Simulation summary

## Ti₂CN (P6̄m2)
DFT-r2SCAN results
density of states within about 0.2 eV of the Fermi level: 0.350 states/eV per atom
mean Fermi velocity: 4.608 10⁵ m/s
Drude plasma energy (mean over directions): 4.304 eV
Drude plasma energy (in the basal plane): 3.244 eV
Drude plasma energy (along c): 5.876 eV
resistivity times mean free path, ρλ (mean over directions): 13.29 10⁻¹⁶ Ω m²

## galena (PbS) (Fm-3m)
DFT (LDA) results
volume: 24.5 Å³/atom
measured: volume = 26.06 Å³/atom (250 K, diffraction)

## ScAlN₂ (P3m1), -1.5% biaxial strain in the (0001) plane
DFT-PBEsol results
transverse speed of sound in a polycrystal: 4.324 km/s
elastic Debye temperature: 629.0 K

## Nowotny–Juza lithium zinc arsenide, -3% biaxial strain in the (001) plane, other dimensions held
DFT-PBEsol results
calculated smallest direct gap: 0.930 eV
measured: unstrained LiZnAs (F-43m): band gap = 1.51 eV

## Ta2RuAl (I4/mmm), on the lattice of Ta2RuCu
BLYP results
density of states within about 0.2 eV of the Fermi level: 1.015 states/eV per atom
mean Fermi velocity: 3.903 10⁵ m/s

## D022 niobium trialuminide (I4/mmm)
DFT-PBEsol results
remark: without LO-TO splitting
highest zone-center phonon: 360 cm-1

## zinc-blende BeS (F-43m), +2.4% uniaxial strain along [111]
DFT (LDA) results
volume: 14.1 Å³/atom

## sphalerite zinc telluride, +3% uniaxial strain along [111]
bond-order (force field) results
energy relative to the unstrained cell: 5.035 meV/atom
uniaxial stress, positive in tension: 1.931 GPa

## B₂NP (P4̄m2), +1% uniaxial strain along [001]
DFT-r2SCAN results
lattice constant a: 2.896 Å
lattice constant c: 4.177 Å
density: 3.156 g/cm³
mean distance to the nearest neighbour: 1.741 Å
shortest distance from N to its first shell of neighbours: 1.690 Å
longest distance from N to its first shell of neighbours: 1.690 Å

## NbTiCN (P3m1)
DFT-PBEsol results
density of states within about 0.2 eV of the Fermi level: 0.447 states/eV per atom
mean Fermi velocity: 3.284 10⁵ m/s
shear modulus (Hill average): 167.2 GPa
Young's modulus (Hill average): 418.5 GPa
elastic constant C11: 499.0 GPa
elastic constant C12: 124.4 GPa
measured: NbTiCN (alloy, Fm-3m): Young's modulus = 460 GPa (sound velocity)

## CuAu-ordered Ga₂PAs (P4̄m2), +2.25% biaxial strain in the (001) plane
GW (G0W0@PBE) results
calculated smallest direct gap: 1.488 eV
measured: GaP0.5As0.5 (alloy, F-43m): smallest direct gap = 2.04 eV (polycrystal, 1e+17 carriers per cm³, 300 K, electroreflectance)

## D022 NbGa₃, -0.75% biaxial strain in the (001) plane
DFT-r2SCAN results
density of states within about 0.2 eV of the Fermi level: 0.137 states/eV per atom
Drude plasma energy (mean over directions): 2.183 eV
Drude plasma energy (in the basal plane): 2.099 eV
Drude plasma energy (along c): 2.340 eV
resistivity times mean free path, ρλ (mean over directions): 51.78 10⁻¹⁶ Ω m²
resistivity times mean free path, ρλ (in the basal plane): 60.58 10⁻¹⁶ Ω m²